DFT results

With PET-MAD-S 1.6 (machine-learned potential), we obtain for Zn8Ge (I4/mmm) (remark: without LO-TO splitting) a highest Γ-point phonon frequency of 153 1/cm.
Calculations on MgSnZn4O6 (P3) with HSE06 (remark: doubtful: it includes the strain energy of another functional's geometry) yield a formation enthalpy of -1.64 eV/atom.
Calculations on Au2CdSiTe4 (#121) with PET-MAD-S 1.6 (machine-learned potential) yield a volume per atom of 30.8 A^3/atom.
With r2SCAN, we obtain for AgTlRuF6 (#216) a computed bandgap energy of 0.00 eV.
With MACE-MPA-0 (machine-learned potential), we obtain for Ti2RuNiP2 (#122) (remark: without LO-TO splitting) a highest Γ-point phonon frequency of 332 1/cm.
With LDA, we obtain for MnPdGa2 (#123) (remark: not the ground state; doubtful: it includes the strain energy of another functional's geometry) a formation enthalpy of -0.33 eV/atom.
Calculations on HgAt2 (#122) with r2SCAN yield a formation enthalpy of -0.53 eV/atom.
Calculations on Pb2Cr3As2O2 (I-4m2) (-3% biaxial strain in the (001) plane) with TM yield a computed bandgap energy of 0.00 eV.
Calculations on Ba3SrGe2O6 (#164) ((10-10) plane strained biaxially by +2%) with B1WC yield a computed bandgap energy of 3.06 eV.
Calculations on 36H-carborundum (uniaxial strain ∥ [0001]: +4.5%) with GFN1-xTB (tight binding) yield an average electron effective mass of 0.77 mₑ. In the lab, unstrained SiC (α, P63mc) shows an electron mass of 0.6 m_e (averaged effective mass).
With HISS, we obtain for MnCuCo4Sn2 (#123) (remark: doubtful: it relaxed to a cell whose proportions differ from the given one's by over 8%) a total magnetic moment per atom of 1.41 μB/atom.
With r2SCAN, we obtain for LiZrPdAl (#215) a calculated density of 5.970 g/cm³, an avg. NN distance rNN of 2.742 Å and an a of 6.363 Å.
With r2SCAN, we obtain for B2 cobalt monoaluminide an elastic stiffness coefficient c44 of 163.0 GPa, a VRH Poisson's ratio of 0.228, a longitudinal sound speed in the polycrystalline material of 7.696 km/s, a polycrystalline transverse sound velocity of 4.571 km/s and a Debye characteristic temperature from elastic data of 672.4 K. As measured, it has a Debye temperature of 630 K (calorimetric, adiabatic low-temperature calorimetry).
With PBEsol, we obtain for L21 FeCo2Ga a K0 of 217 GPa.
Calculations on Ru2Hf2C3 (#12) (uniaxial strain ∥ [001]: +1.5%) with PBEsol yield a volume per atom of 12.3 A^3/atom.
Calculations on GeI3 (#148) with r2SCAN+D3(BJ) yield a computed bandgap energy of 2.09 eV.
With PBEsol, we obtain for LaCe5IrSe2 (Amm2) a formation enthalpy of -0.90 eV/atom.
Calculations on W4Nb5 (#164) with AM05 yield a density of electronic states g(E) within roughly 0.2 eV on either side of the Fermi level of 0.723 states/eV per atom.
Calculations on La4SbTe3 (#65) with HSE06 yield a density of electronic states g(E) within roughly 0.2 eV on either side of the Fermi level of 0.445 states/eV per atom.
With rev-vdW-DF2, we obtain for PNO2F6 (#12) (remark: doubtful) a directionally averaged hole effective mass (harmonic mean) of 9.158 mₑ.
With MACE-MPA-0 (machine-learned potential), we obtain for Mg2AuAlTe4 (I-42m) a frequency of the lowest Γ-point optical mode (negative values denote imaginary frequencies) of 18.17 1/cm.
Calculations on ordered AlAs0.8Sb0.2 (#44) ((001) plane strained biaxially by +1.2%) with HSE06 yield a maximum distance from Al to its first-shell neighbors of 2.654 Å and an ε⊥ (normal to the (001) plane) of -1.144 %.
With rVV10, we obtain for C3H5N3O8 (#36) (4 GPa) (remark: without LO-TO splitting) a highest Γ-point phonon frequency of 3144 1/cm.
Calculations on KLiIrCl6 (#149) with LDA yield a density of electronic states g(E) within roughly 0.2 eV on either side of the Fermi level of 0.860 states/eV per atom, a spin polarization near the Fermi level of -45.01 % and a largest single-site spin moment (m_max) of 0.474 Bohr magnetons.
Calculations on C2H2N6O4 (#14) with BEEF-vdW yield a volume per atom of 12.1 A^3/atom. Experimentally, it has a volume of 11.47 Å³/atom (293 K, diffraction).
Calculations on Ti2Cu2WRu3 (#99) with PBEsol yield an elastic stiffness coefficient c33 of 344.3 GPa, an elastic stiffness coefficient c44 of 110.3 GPa, a VRH Poisson's ratio of 0.318, a longitudinal sound speed in the polycrystalline material of 5.685 km/s, a polycrystalline transverse sound velocity of 2.934 km/s and a Debye characteristic temperature from elastic data of 409.2 K.
With HSE06, we obtain for Ru3Al4 (#166) a density of electronic states g(E) within roughly 0.2 eV on either side of the Fermi level of 0.307 states/eV per atom.
Calculations on Mg3Cu3P4 (#215) with r2SCAN yield a volume per atom of 17.7 A^3/atom.
Calculations on ZrRuFeSi (#216) with PBEsol yield a volume per atom of 13.7 A^3/atom.
Calculations on Ru2CoAl3 (P4/mmm) with PET-OMat-S (machine-learned potential) yield a volume per atom of 13.0 A^3/atom.
Calculations on ordered Hf0.5Ti1.5N (#99) with vdW-DF3-opt2 yield a density of electronic states g(E) within roughly 0.2 eV on either side of the Fermi level of 0.526 states/eV per atom.
Calculations on LiNdSe2 (R-3m) with r2SCAN yield a volume per atom of 24.8 A^3/atom.